compound; symmetry; system; method; remark; result; expt.
Zn3SSe2; Cc; (010) surface, 11.8 Å film; DFT (LDA); doubtful: it includes the strain energy of another functional's geometry; specific surface energy 0.64 J/m2; -
IrCo5; Cm; neutral Co vacancy (site 2 of 5), 36-atom cell; DFT-PBEsol; -; "density of states within about 0.4 eV of the Fermi energy 1.157 states/eV per atom; spin polarization ratio near the Fermi energy -24.32 %; total spin moment ms of the cell 47.98 μB; largest local spin magnetic moment μ_spin 1.830 μB"; -
Bi2CaO4(0 0 1) surface; C2/m, monoclinic; t_film = 12.2 Å; DFT-r2SCAN; -; valence band maximum below the vacuum level 5.80 eV; -
As2Se6Sn3; P-3, trigonal; substitutional lead on the tin site (PbSn) (6-fold site), 1/9 substitution; r2SCAN+SOC; doubtful: it includes the strain energy of another functional's geometry; substitutional energy -0.39 eV; -
thortveitite-type scandium pyrogermanate(1 1 0) surface; C2/m, monoclinic; t_film = 15.4 Å; DFT-HSE06; -; E_vac − E_CBM 2.50 eV; -
In2Ga5As6Sb; R3m; -; DFT-r2SCAN; -; "a 4.145 Å; lattice parameter c 71.23 Å"; -
tetragonal rutile vanadium dioxide; -; substitutional silicon on the oxygen site (Si(O)), x_Si = 6.25%; DFT-PBEsol; doubtful: the cell's symmetry or starting geometry may have kept it from a lower structure; "density of states within about 0.4 eV of the Fermi energy 0.585 states/eV per atom; spin polarization ratio near the Fermi energy 20.76 %; total spin moment ms of the cell 2.657 μB; largest local spin magnetic moment μ_spin 0.832 μB"; -
GdNbO4; P2/c; -; DFT-HSE06; -; calculated band gap Eg 4.90 eV; GdNbO4 (monoclinic fergusonite, C2/c): band gap 4.93 eV (powder, UV-vis diffuse reflectance)
Ca2MgAsSb; Cmc21; (100) surface, 6.6 Å film; HSE12s+SOC; -; calculated Eg (direct) 0.685 eV; -
SrMn2F6; P-31m; (10-11) surface, 14.0 Å film; DFT-HSE06; -; valence band maximum below the vacuum level 6.47 eV; -
BaBiCuSe3(0 1 0) surface; P2_1/m, monoclinic; t_film = 8.3 Å; DFT-r2SCAN; -; specific surface energy 0.42 J/m2; -
AgO3Te; P2_1/m, monoclinic; substitutional cadmium on the silver site (CdAg) (6-fold site), 1/8 substitution; DFT-r2SCAN; -; "a 5.457 Å; lattice parameter b 7.481 Å; lattice parameter c 6.928 Å; avg. dopant–NN distance (6 neighbors) 2.407 Å; volumetric strain based on volume per atom -0.043 %"; -
RuSn2; I4/mcm, tetragonal; substitutional bismuth on the ruthenium site (BiRu), x_Bi = 25%; DFT-HSE06; -; density of states within about 0.4 eV of the Fermi energy 0.340 states/eV per atom; -
RbSrCl2Br; P4/mbm; (100) surface, 7.6 Å film; DFT-PBEsol; -; E_vac − E_CBM 2.08 eV; -
Ba2O6SnTi; Amm2, orthorhombic; -; DFT-HSE06; -; "calculated maximum bandgap in the neighbourhood of the Fermi energy 3.814 eV; calculated highest occupied to lowest unoccupied eigenvalue gap 3.814 eV"; -
Al3CuMo2; P6_3/mmc, hexagonal; -; DFT-PBEsol; -; enthalpy of formation -0.19 eV atom⁻¹; -